First-principles data

HSE06 predicts that SrNi4O8 [R-3m] has a computed largest spacing between adjacent energy levels near the Fermi level of 1.387 eV, a computed occupied-unoccupied gap of 1.387 eV and a maximum site-projected spin moment of 1.689 μB. DD-RSH-CAM predicts that AgC4N3 (silver tricyanomethanide) [No. 46] has a computed largest spacing between adjacent energy levels near the Fermi level of 6.212 eV and a computed occupied-unoccupied gap of 6.212 eV. HSE06 gives Cu substituting for Ti in TiS3 (titanium trisulfide) [No. 11] (sublattice concentration 1/8) (remark: doubtful: the moment doesn't fit the electron count, so bands are partly filled on this k-mesh) a computed largest spacing between adjacent energy levels near the Fermi level of 0.370 eV, a computed occupied-unoccupied gap of 0.000 eV, a net spin magnetisation per cell of 0.750 μB and a maximum site-projected spin moment of 0.141 μB. Experiment gives undoped TiS3 (P21/m) a band gap of 0.9 eV (77 K, photocurrent spectroscopy). TM gives Sb substituting for Se in a sheet of ordered W0.5Mo0.5S1.5Se0.5 (sublattice concentration 1/6) a computed largest spacing between adjacent energy levels near the Fermi level of 1.455 eV and a computed occupied-unoccupied gap of 0.000 eV.